Task: estimate the Tersoff (force field) result for Ge2Si in I-4m2.
Answer: cell volume per atom 21.7 Å³/atom

Task: estimate the HSE result for Pd$_3$In in Pm-3m ((111) biaxial strain, ε = -0.75%) (remark: without LO-TO splitting).
Answer: highest-frequency Γ mode without LO–TO splitting 200 cm-1

Q: What does HSEsol give for LaLuO$_3$ in Pnma?
A: The lowest zone-center optical phonon frequency (negative if imaginary) is 74.43 cm-1.

Task: estimate the GGA-PBEsol result for InCu$_2$Bi in Pmmn.
Answer: density 9.637 g/cm³, mean nearest-neighbor separation 2.594 Å, lattice parameter along the a axis 4.245 Å, cell length b 5.025 Å, unit-cell parameter c 7.285 Å and average Cu-site bond length (8 nearest neighbors) 2.686 Å

Q: What does r²SCAN give for ZrAgIn in P6$_3$/mmc?
A: The density of electronic states g(E) within roughly 0.2 eV on either side of the Fermi level is 0.744 states/eV per atom.

Task: estimate the GGA-PBEsol result for ScRhZn$_4$ in F-43m (+2.4% uniaxial deformation along [001], cell otherwise fixed).
Answer: ΔE vs. the undeformed cell 6.052 meV atom⁻¹ and uniaxial tensile stress (negative in compression) 5.564 GPa

Task: estimate the r²SCAN result for Sr$_2$AuP in Fm-3m.
Answer: cell volume per atom 26.5 Å³/atom

Task: estimate the HSE result for AlGaF6 in R-3.
Answer: calculated bandgap 8.64 eV

Q: What does r²SCAN give for Ba2CuZnAl2 in P-6m2?
A: The intrinsic resistivity at 300 K is 52.4 μΩ-cm.

Task: estimate the optPBE-vdW result for KHF$_2$ in R-3m.
Answer: enthalpy of formation -2.36 eV/atom
In experiments on KHF2 (tetragonal, I4/mcm), the formation enthalpy is -920.1 kJ/mol (298 K).

Task: estimate the r²SCAN result for Cu$_2$HgBr$_3$I in P1.
Answer: cell volume per atom 29.3 Å³/atom

Task: estimate the rigid-ion Morse (force field) result for ordered Sr$_{0.5}$Ca$_{0.5}$O in P4/mmm (pressure: 6 GPa) (remark: without LO-TO splitting).
Answer: highest-frequency Γ mode without LO–TO splitting 537 cm-1

Task: estimate the PET-OMAD-S (machine-learned potential) result for MgSr2Sb2 in P-3m1 (remark: doubtful: the cell is unstable against strain in DFT).
Answer: elastic stiffness constant C$_{11}$ 37.89 GPa, elastic stiffness constant C$_{12}$ 40.81 GPa, elastic stiffness constant C$_{13}$ 17.18 GPa, elastic stiffness constant C$_{33}$ 62.07 GPa and elastic stiffness constant C$_{44}$ 15.92 GPa

Q: What does SOGGA give for WZnAl$_2$ in I-4m2?
A: The lowest zone-center optical phonon frequency (negative if imaginary) is 141.6 cm-1.

Task: estimate the r²SCAN result for 15R-SiC ((11-20) biaxial strain, ε = -0.8%).
Answer: cell volume per atom 10.2 Å³/atom
Experiment gives unstrained SiC (P3m1) a volume of 10.34 Å³/atom (diffraction).

Q: What does Stillinger-Weber (force field) give for ordered ZnSe$_{0.25}$S$_{0.5}$Te$_{0.25}$ in Cm?
A: The lowest zone-center optical phonon frequency (negative if imaginary) is 84.66 cm-1.